Computed values

Formula & Space group & lab value & Method & Unit-cell edge length a [angstrom] & Cell parameter along the c axis [angstrom] \\
\hline
trigonal SrBi$_{2}$O$_{6}$ & P$\bar{3}$1m & a = 5.541, c = 5.34 Å (diffraction) & vdW-DF-cx & 5.595 & 5.338 \\